When the (100) surface of K2CuVS4 (Fddd) (6.7 Å film) is calculated with r2SCAN, the largest spin moment on one atom is 1.954 μB. When the (010) face of MnCa$_{5}$P$_{4}$ (Cm, monoclinic) (6.1 Å film) is calculated with HSE12s (remark: not the ground state), the largest spin moment on one atom is 4.361 μB. We ran DD-PBE0 on a neutral As vacancy (site 3 of 3) in Ga6AlAs7 (R3) (42-atom cell) and found that its largest spin moment on one atom is 0.112 μB. We ran r2SCAN on the (100) face of ReCs$_{2}$FBr$_{5}$ (I4mm, tetragonal) (14.9 Å film) (remark: not the ground state) and found that its largest spin moment on one atom is 1.622 μB. When FeRuBa$_{2}$O$_{6}$ (Fm-3m, cubic) is calculated with PBEsol (remark: not the ground state), the largest spin moment on one atom is 3.496 μB. We ran r2SCAN on carbon on the oxygen site (6-fold site) in ZrBaO$_{3}$ (I4/mcm, tetragonal) (4.17% C) (remark: doubtful) and found that its largest spin moment on one atom is 1.168 μB. We ran HISS on the (100) face of Cu$_{2}$Ge$_{3}$O$_{8}$ (C2/m, monoclinic) (9.6 Å film) (remark: not the ground state) and found that its largest spin moment on one atom is 0.815 μB. We ran HISS on TiVSn2S8 (C2/m) and found that its largest spin moment on one atom is 1.061 μB. We ran HSE06 on the (11-20) face of VInCsCl$_{6}$ (P312, trigonal) (13.0 Å film) (remark: not the ground state) and found that its largest spin moment on one atom is 2.610 μB. We ran HSE06 on Sr2UCuAgS5 (Cm) and found that its largest spin moment on one atom is 2.056 μB. We ran vdW-DF2 on beta-FeB$_{4}$O$_{7}$ and found that its largest spin moment on one atom is 3.562 μB. When wolframite-type VFeO$_{4}$ is calculated with r2SCAN (remark: not the ground state), the largest spin moment on one atom is 3.922 μB. Measurements on VFeO4 (P-1) find an ordered moment of 4.51 μB (for Fe, the largest of three sites, along the ellipse's major axis, at 2 K, by neutron diffraction). We ran r2SCAN on MgH$_{6}$Cu$_{3}$O$_{6}$Cl$_{2}$ (P-3m1, trigonal) and found that its largest spin moment on one atom is 0.700 μB. When the (010) face of Ga$_{5}$Co$_{6}$Hf (Cmmm, orthorhombic) (12.2 Å film) is calculated with PBEsol, the largest spin moment on one atom is 0.000 μB. When MnAg$_{2}$GeS$_{4}$ (I-4, tetragonal) is calculated with PBEsol, the largest spin moment on one atom is 3.985 μB. We ran PBEsol+SOC on NbFePb$_{2}$O$_{6}$ (Fm-3m, cubic) and found that its largest spin moment on one atom is 3.937 μB and its largest orbital moment on one atom, in size is 0.024 μB. In the lab, PbFe0.5Nb0.5O3 (alloy, rhombohedral perovskite, R3) shows an ordered moment of 0.8 μB (polycrystal, for Fe, 77 K, neutron diffraction). When the (11-20) face of CrMgRbBr$_{6}$ (P312, trigonal) (13.3 Å film) is calculated with optPBE-vdW, the largest spin moment on one atom is 2.909 μB. We ran HISS on Sb substituting for Zn (site 2 of 2) in Zn2SiO4 (R-3) (1 in 12) (remark: doubtful: differences from other cells or methods may come from unequal k-meshes, smearings or other settings) and found that its largest spin moment on one atom is 0.174 μB. We ran PBEsol on RhCoTi (P2/c, monoclinic) (remark: doubtful) and found that its largest spin moment on one atom is 0.230 μB. We ran HSE06 on vanadium on the silicon site in Si$_{2}$CN$_{4}$ (Pc, monoclinic) (1 in 8) (remark: doubtful: two programs disagree under PBEsol) and found that its largest spin moment on one atom is 0.968 μB. We ran TM on CoSbO$_{4}$ (C2/c, monoclinic) and found that its largest spin moment on one atom is 1.750 μB. We ran HSE06 on the (11-20) face of PuSrO$_{4}$ (R-3m, rhombohedral) (7.8 Å film) and found that its largest spin moment on one atom is 2.715 μB. We ran r2SCAN on MnCa$_{3}$N$_{3}$ (Cmcm, orthorhombic) and found that its largest spin moment on one atom is 1.664 μB. When the (100) face of NiYF$_{5}$ (C2/c, monoclinic) (8.1 Å film) is calculated with PBEsol (remark: not the ground state), the largest spin moment on one atom is 1.642 μB. When the (100) face of MnCaF$_{6}$ (C2/m, monoclinic) (11.7 Å film) is calculated with PBEsol, the largest spin moment on one atom is 2.476 μB. We ran optPBE-vdW on the (10-10) face of NiRbBr$_{3}$ (P6$_{3}$/mmc, hexagonal) (6.3 Å film) (remark: not the ground state) and found that its largest spin moment on one atom is 1.379 μB. We ran MS0 on tantalum on the chromium site in CrLiKO$_{4}$ (I-4, tetragonal) (1 in 4) (remark: doubtful: the cell's symmetry or starting geometry may have kept it from a lower structure) and found that its largest spin moment on one atom is 0.226 μB. When the (110) surface of VPd2Zn (P4/mmm) (7.7 Å film) is calculated with LDA (remark: doubtful: the result may owe much to the strain of another method's geometry), the largest spin moment on one atom is 1.770 μB. We ran HISS on bromine on the oxygen site (5-fold site) in FeLaO$_{3}$ (Pnma, orthorhombic) (1 in 24) and found that its largest spin moment on one atom is 4.194 μB. We ran rMS-RPBEl on ilmenite NiTiO3 (R-3) (remark: not the ground state) and found that its largest spin moment on one atom is 1.623 μB. In experiments on it, the ordered moment is 2.25 μB (powder, for Ni, neutron diffraction). We ran r²SCAN+rVV10 on CrGaSe3 (P-1) and found that its largest spin moment on one atom is 3.044 μB. When the (110) face of AlPdCoSc (F-43m, cubic) (6.5 Å film) is calculated with PBEsol (remark: doubtful), the largest spin moment on one atom is 0.376 μB.